Simulation summary

We ran EAM (force field) on tetragonal Ti2Co3Ni2Al3 (space group P4mm) (under an applied pressure of 8 GPa) and found that its cell volume per atom is 12.9 A^3/atom.

When monoclinic Ge5S2Se2Te (space group C2/m) is calculated with DFT (PBEsol), the cell volume per atom is 21.5 A^3/atom.

When orthorhombic Zr8Co3Cu (space group C222) ((010) in-plane biaxial strain of -1%) is calculated with vdW-DF2, the cell volume per atom is 19.5 A^3/atom.

We ran PET-OMat-S (machine-learned potential) on BaCeCo2O6 (space group P4/mmm) (at 2 GPa) and found that its cell volume per atom is 11.4 A^3/atom.

We ran hybrid DFT (HSE06) on orthorhombic Ru6Cd5P (space group Immm) (under an applied pressure of 5 GPa) and found that its cell volume per atom is 15.5 A^3/atom.

We ran DFT (r2SCAN) on monoclinic CsRbNa2Cd2O4 (space group C2) ((001) in-plane biaxial strain of +2.4%) and found that its cell volume per atom is 19.1 A^3/atom.

When tetragonal Zr2Pd2InP (space group I-42d) ((100) in-plane biaxial strain of +1.5%) is calculated with PET-MAD-S 1.6 (machine-learned potential), the cell volume per atom is 20.0 A^3/atom.

We ran DFT (PBEsol) on hexagonal KAgBa2Sb2 (space group P-6m2) and found that its cell volume per atom is 34.3 A^3/atom.

When CrRu2Ir6 (space group C2/m) (+0.8% biaxial strain in the (001) plane) is calculated with DFT (r2SCAN), the cell volume per atom is 13.9 A^3/atom.

When monoclinic Al2SSe2 (space group Cc) (-1% axial strain in the [001] direction) is calculated with DFT (PBEsol), the cell volume per atom is 23.5 A^3/atom.

We ran hybrid DFT (HSE06) on monoclinic Ca2La2Pd2CuAg (space group Cm) (under an applied pressure of 0.5 GPa) and found that its cell volume per atom is 25.7 A^3/atom.

We ran SevenNet-l3i5 (machine-learned potential) on monoclinic RbKOsO2F4 (space group Cm) (under an applied pressure of 12 GPa) and found that its cell volume per atom is 13.0 A^3/atom.

When cubic Y2Zr2S7 (space group Fd-3m) is calculated with DFT (PBEsol), the cell volume per atom is 22.8 A^3/atom.

We ran SevenNet-0 (machine-learned potential) on orthorhombic La2NiAuGe4 (space group Amm2) and found that its cell volume per atom is 21.0 A^3/atom.

We ran DFT (LDA) on Al4GaAs5 (space group I-4) and found that its cell volume per atom is 22.4 A^3/atom.

When orthorhombic TaNbPd4 (space group Cmmm) ((001) in-plane biaxial strain of +1%) is calculated with hybrid DFT (HSE06), the cell volume per atom is 15.9 A^3/atom.

When tetragonal Lu3O4At (space group P4/mmm) is calculated with PET-MAD-S 1.6 (machine-learned potential), the cell volume per atom is 17.3 A^3/atom.

We ran DFT (r2SCAN) on orthorhombic BaSrAu3 (space group Amm2) (under an applied pressure of 4 GPa) and found that its cell volume per atom is 26.9 A^3/atom.

When ZrCo2Ga Heusler alloy is calculated with SOGGA, the cell volume per atom is 13.2 A^3/atom.

We ran HSE06+D3 on triclinic C20H16Br2 (space group P-1) (under an applied pressure of 3 GPa) and found that its cell volume per atom is 9.0 A^3/atom. Experimentally, C20H16Br2 (P-1) at ambient pressure has a volume of 10.60 Å³/atom (133 K, diffraction).

We ran DFT (PBEsol) on LiNbFeSn (space group F-43m) (-0.5% biaxial strain in the (001) plane) and found that its cell volume per atom is 14.0 A^3/atom.

When trigonal CaRhO6Br (space group P312) ((0001) in-plane biaxial strain of -1.2%) is calculated with BLYP, the cell volume per atom is 13.2 A^3/atom.

We ran vdW-DF2 on orthorhombic Mo3VS8 (space group Pmm2) and found that its cell volume per atom is 19.8 A^3/atom.

When Sc4PdAu2Ga (space group R-3m) is calculated with HSE12s, the cell volume per atom is 19.1 A^3/atom.